DFT results

ScBiO2Te (I4mm), -3% biaxial strain in the (110) plane, other dimensions held by PBEsol (remark: without LO-TO splitting) → maximum zone-center phonon frequency (no LO-TO splitting) 527 1/cm
hexagonal lanthanum titanium oxide La$_{3}$TiO$_{6}$ (P-62m) by SevenNet-l3i5 (machine-learned potential) (remark: without LO-TO splitting) → maximum zone-center phonon frequency (no LO-TO splitting) 578 1/cm
rhombohedral HfVCN (R3m) by PET-OMat-S (machine-learned potential) (remark: without LO-TO splitting) → maximum zone-center phonon frequency (no LO-TO splitting) 659 1/cm
tetragonal NaSr$_{2}$SiI (P4mm) by r2SCAN (remark: without LO-TO splitting) → maximum zone-center phonon frequency (no LO-TO splitting) 276 1/cm
InB3N4 (P3m1) by SevenNet-l3i5 (machine-learned potential) (remark: without LO-TO splitting) → maximum zone-center phonon frequency (no LO-TO splitting) 1300 1/cm
tetragonal barium iridium oxide Ba$_{2}$IrO$_{4}$ (I4/mmm), ε_[100] = +1.5%, uniaxial by LDA (remark: without LO-TO splitting) → maximum zone-center phonon frequency (no LO-TO splitting) 656 1/cm
orthorhombic Al$_{4}$PAs$_{3}$ (Amm2) by PBE (remark: without LO-TO splitting) → maximum zone-center phonon frequency (no LO-TO splitting) 390 1/cm
orthorhombic Ge$_{2}$SSe (Pmn2$_{1}$), pressure: 1.5 GPa by rVV10 (remark: without LO-TO splitting) → maximum zone-center phonon frequency (no LO-TO splitting) 284 1/cm
cubic copper aluminum chromium sulfide CuAlCr$_{4}$S$_{8}$ (F-43m), (001)-plane biaxial strain: +0.75% by CHGNet 0.3.0 (machine-learned potential) (remark: without LO-TO splitting) → maximum zone-center phonon frequency (no LO-TO splitting) 311 1/cm
Ge3Si5 (Amm2), -0.8% uniaxial strain along [010] by LDA (remark: without LO-TO splitting) → maximum zone-center phonon frequency (no LO-TO splitting) 483 1/cm
CdHgZnS3 (Imm2) by PET-OMAD-S (machine-learned potential) (remark: without LO-TO splitting) → maximum zone-center phonon frequency (no LO-TO splitting) 295 1/cm
rhombohedral Cd$_{2}$SeTe (R3m), +2% (0001) biaxial strain, out-of-plane dimension fixed by PBE (remark: without LO-TO splitting) → maximum zone-center phonon frequency (no LO-TO splitting) 156 1/cm
orthorhombic Mg$_{5}$SSe$_{3}$Te (Imm2) by PET-OMat-S (machine-learned potential) (remark: without LO-TO splitting) → maximum zone-center phonon frequency (no LO-TO splitting) 340 1/cm
trigonal zirconium tungsten titanium nitride ZrWTi$_{2}$N$_{4}$ (P-3m1) by PET-OMat-S (machine-learned potential) (remark: without LO-TO splitting) → maximum zone-center phonon frequency (no LO-TO splitting) 569 1/cm
orthorhombic Cr$_{2}$O$_{3}$S$_{3}$ (Cmmm) by PBEsol (remark: without LO-TO splitting) → maximum zone-center phonon frequency (no LO-TO splitting) 813 1/cm
Cs$_{2}$SnI$_{6}$ double perovskite, uniaxial ε_[001] = +2%, ε$_{⊥}$ = 0 by PBEsol (remark: without LO-TO splitting) → maximum zone-center phonon frequency (no LO-TO splitting) 157 1/cm
indium arsenide InAs, +2.25% (110) biaxial strain, out-of-plane dimension fixed by r2SCAN (remark: without LO-TO splitting) → maximum zone-center phonon frequency (no LO-TO splitting) 199 1/cm [expt.: unstrained InAs (zincblende, F-43m): highest zone-centre phonon = 217.4 cm⁻¹ (300 K, polarized micro-Raman)]
tetragonal palladium calcium selenide Pd$_{5}$CaSe (P4/mmm) by MACE-MPA-0 (machine-learned potential) (remark: without LO-TO splitting) → maximum zone-center phonon frequency (no LO-TO splitting) 200 1/cm
orthorhombic cobalt nickel silicide CoNi$_{3}$Si$_{8}$ (Pmmm), (001)-plane biaxial strain: -2% by PET-MAD-S 1.6 (machine-learned potential) (remark: without LO-TO splitting) → maximum zone-center phonon frequency (no LO-TO splitting) 461 1/cm
orthorhombic ZrSiGe$_{2}$ (Pmm2) by PBEsol (remark: without LO-TO splitting) → maximum zone-center phonon frequency (no LO-TO splitting) 351 1/cm
rhombohedral intermetallic FeCoNi$_{2}$ (R3m) by MEAM (force field) (remark: without LO-TO splitting) → maximum zone-center phonon frequency (no LO-TO splitting) 304 1/cm
tetragonal lithium silver tin antimonide LiAgSnSb$_{2}$ (P-4m2) by WC (remark: without LO-TO splitting) → maximum zone-center phonon frequency (no LO-TO splitting) 276 1/cm
tetragonal SnGe$_{4}$Se$_{5}$ (I4/mmm) by MACE-MPA-0 (machine-learned potential) (remark: without LO-TO splitting) → maximum zone-center phonon frequency (no LO-TO splitting) 176 1/cm
B1 HfN by rev-vdW-DF2 (remark: without LO-TO splitting) → maximum zone-center phonon frequency (no LO-TO splitting) 502 1/cm